Formula	Symmetry	System	Functional	Remark	Volume [Å³ per atom]	measured
CGe2Si5	P3m1, #156	at 12 GPa	GGA-PBEsol	-	16.2	-
ordered GeS0.2Se0.6Te0.2	I4mm, #107	-	MACE-MPA-0 (machine-learned potential)	-	23.6	-
parawollastonite-type CdO3Si	-	-1% uniaxial strain along [010]	r²SCAN	-	12.7	unstrained CdO3Si (P21/c): volume = 12.62 Å³/atom (293 K, diffraction)
Cu4GeSiTi3	P-62c, #190	-	PET-OMAD-S (machine-learned potential)	-	13.5	-
Ba2LuRuO6	Fm-3m	started as Fm-3m	SOGGA	-	13.9	volume = 14.15 Å³/atom (diffraction)
F2Fr3H	P-3m1, #164	-	r²SCAN	-	30.7	-
GeMn2	P63/mmc, #194	-3% uniaxial strain along [0001]	GGA-PBEsol	-	11.9	-
MnNiSi	P63/mmc	at 3 GPa	HSE	doubtful	12.2	-
Rb2AsSnH	P21/m	-	GGA-PBEsol	-	30.8	-
As2Rb2SSc2	I4/mmm, #139	-	GGA-PBEsol	-	28.2	-
AgCo3Cu2In2	R3m, #160	-	GGA-PBEsol	-	13.6	-
ordered PbCuCrTe0.5S2.5	Pm, #6	-	GGA-PBEsol	-	19.6	-
Nb7In	Cmmm	at 3 GPa	SevenNet-l3i5 (machine-learned potential)	-	18.4	-
CoFeSiV	P4222, #93	-	PET-OMat-S (machine-learned potential)	-	11.3	-
ordered PbSn3Se3.5S0.5	Cm, #8	-	r²SCAN	-	28.1	-
As3Be2BiSi2	C2, #5	-	r²SCAN	-	20.8	-
ClFH8N2	F-43m, #216	at 2.5 GPa	PET-MAD-S 1.6+D3(BJ) (machine-learned potential)	-	7.1	-
AgDyLa2	I4/mmm, #139	-	GGA-PBEsol	-	29.1	-
LiPt2Ti	P4/mmm, #123	-	TM	-	14.1	-
ordered LaNiSn0.5Si0.5As	P4mm, #99	-1% biaxial strain in the (001) plane	HSE	-	21.3	-
Ca3GdNP2	Immm, #71	-	r²SCAN	-	22.6	-
LaPtAuPb2	P4/nmm	-	GGA-PBEsol	-	24.5	-
Lu5Se4S	I4/mmm	-	r²SCAN	-	21.6	-
Mn2CrGeS6	R3	+4.5% uniaxial strain along [0001]	GGA-PBEsol	-	15.9	-
3C-SiC	F-43m	+2% biaxial strain in the (111) plane	MEAM (force field)	-	10.6	unstrained SiC (F-43m): volume = 10.35 Å³/atom (diffraction)
NiSi3V	Cmmm, #65	-	GGA-PBEsol	-	13.7	-
InO4Ru	P21/c, #14	-	MACE-MPA-0 (machine-learned potential)	-	12.1	-
NiSi4Zr4	C2/m, #12	-	r²SCAN	-	16.7	-
CdF4Pb	P4/mmm, #123	-	GGA-PBEsol	-	14.8	-
GaMn2O6V	R3, #146	+0.8% biaxial strain in the (0001) plane	MACE-MPA-0 (machine-learned potential)	-	10.9	-
ordered Hg0.4Zn0.6Te	I-4m2, #119	-1.5% biaxial strain in the (001) plane	rev-vdW-DF2	-	31.2	-
hexagonal B2Ta	-	+1.2% uniaxial strain along [11-20]	PET-MAD-S 1.6 (machine-learned potential)	-	9.2	unstrained B2Ta (P6/mmm): volume = 8.81 Å³/atom (diffraction)